DFT results

At the PET-OMat-S (machine-learned potential) level, manganese gallium nitride (space group Pm-3m) (-0.8% equibiaxial strain in (001)) shows a strain energy of 1.370 meV/atom and a direction-averaged in-plane stress σip (positive for tension) of -2.685 GPa.

According to r²SCAN, PdCdSi (space group Fmmm) (at 4.5 GPa) has a mean density of states in a window of roughly ±0.2 eV centred on EF of 0.293 states/eV per atom.

At the PBEsol level, CuBS2 (space group I-42d) (+2.4% biaxial strain in the (001) plane, other dimensions held) shows a softest optical mode frequency at q = 0 (negative if unstable) of 93.52 cm⁻¹, a relative permittivity εr (electronic contribution, averaged over directions) of 8.447 and a polarization-averaged long-wavelength refractive index of 2.906.

At the GW (G₀W₀@PBE) level, zinc-blende cadmium sulfide shows a calculated bandgap energy of 2.11 eV. In the lab, CdS (F-43m) shows a band gap of 2.42 eV (sphalerite, 298 K).

At the rVV10 level, SrGa2Al2 (space group C2/m) (remark: doubtful: it includes the strain energy of another functional's geometry) shows an E_f of -0.31 eV per atom.

At the RPBE level, YMn2Ge2C (space group P4/mmm) (non-spin-polarized) shows a mean density of states in a window of roughly ±0.4 eV centred on EF of 0.774 states/eV per atom.

At the LAK level, CuAlAs2P2 (space group C2) ((001) in-plane biaxial strain of -1.5%, no out-of-plane cell relaxation) shows a calculated bandgap energy of 1.34 eV.

According to PBE+D3(BJ), Be3CS (space group P3m1) (-2.4% equibiaxial strain in (0001)) has a strain energy of 14.59 meV/atom and a direction-averaged in-plane stress σip (positive for tension) of -10.06 GPa.

According to PBE, GeBiInSe4 (space group I-4m2) (remark: doubtful) has a mean density of states in a window of roughly ±0.2 eV centred on EF of 0.126 states/eV per atom.

According to PET-MAD-S 1.6 (machine-learned potential), Sn4SSeTe2 (space group P2/m) (constrained to the Pb4SSeTe2 lattice) has a bulk modulus of 34 GPa.

At the PBEsol level, HZO (space group R-3m) (at 1.5 GPa) (remark: without LO-TO splitting) shows a highest Γ-point phonon frequency of 594 cm⁻¹.

According to PBE, MgZnH3F (space group Amm2) has a me* of 0.41 m_e.

According to PBE+D3(BJ)+SOC, AgIn2 (space group R3m) (at 2 GPa) has a mean density of states in a window of roughly ±0.2 eV centred on EF of 0.387 states/eV per atom.

According to vdW-DF, barium calcium tungstate (space group I4/m) (-3% equibiaxial strain in (110)) (remark: doubtful) has an orientationally averaged effective hole mass (harmonic average) of 2.121 m_e.

At the MACE-MPA-0 (machine-learned potential) level, magnesite (magnesium carbonate) (space group R-3c) shows a Hill shear modulus of 60.32 GPa, a polycrystalline Young's modulus (Hill) of 152.4 GPa, a Poisson's ratio (Voigt–Reuss–Hill average) of 0.263, a vL (polycrystal) of 8.044 km/s, a S-wave velocity of the polycrystalline material of 4.562 km/s and an elastic Debye temperature θD of 709.1 K. In the lab, it shows a shear modulus of 68 GPa (Voigt-Reuss-Hill average of ultrasonic constants), a Young's modulus of 169.7 GPa (magnesite), a Poisson's ratio of 0.247 (magnesite), a longitudinal speed of sound of 8.241 km/s (calcite type, 298 K, Hill average of single-crystal stiffnesses, ultrasonic pulse), a transverse speed of sound of 4.75 km/s (magnesite) and a Debye temperature of 746.8 K (single crystal, 298 K, from elastic constants, Hill average from single-crystal elastic constants, ultrasonic pulse).

According to optB88-vdW, Ag2PbGeTe4 (space group Ama2) (-1.6% equibiaxial strain in (001)) has an orientationally averaged effective hole mass (harmonic average) of 0.226 m_e.

At the LAK level, tin (space group Cmmm) shows a mean density of states in a window of roughly ±0.2 eV centred on EF of 0.494 states/eV per atom and a mean Fermi velocity ⟨vF⟩ of 14.16 10⁵ m/s.

According to r²SCAN, TaNbW5Mo (space group R3m) (remark: doubtful) has a mean density of states in a window of roughly ±0.2 eV centred on EF of 0.361 states/eV per atom.

At the PBEsol level, K2CuBiI6 (space group Fm-3m) shows a V/N of 40.6 Å³ per atom.

At the SevenNet-l3i5 (machine-learned potential) level, δ-MoN (space group P63mc) (-1.2% biaxial strain in the (0001) plane) shows a V/N of 10.1 Å³ per atom. When unstrained MoN (P63mc) is measured, the volume is 10.01 Å³/atom (diffraction).

At the PBEsol level, a free-standing 2D crystal of TaWS2Se2 shows an E_f of -0.83 eV per atom.

At the PBEsol level, tantalum pentoxide (space group Cmmm) (-2.4% uniaxial strain parallel to [001]) shows a calculated minimum vertical band gap of 2.796 eV. In experiments on unstrained Ta2O5 (Amm2), the band gap is 4.0 eV (powder, diffuse reflectance).

According to rev-vdW-DF2, Bi2FeAlO6 (space group Pmm2) (+1% biaxial strain in the (001) plane) (remark: not the ground state; doubtful) has an orientationally averaged effective hole mass (harmonic average) of 3.141 m_e.

At the LDA level, a free-standing 2D crystal of TaNbMo2Se8 (+1.5% in-plane uniaxial strain perpendicular to the shortest lattice vector) shows a mean density of states in a window of roughly ±0.2 eV centred on EF of 0.607 states/eV per atom.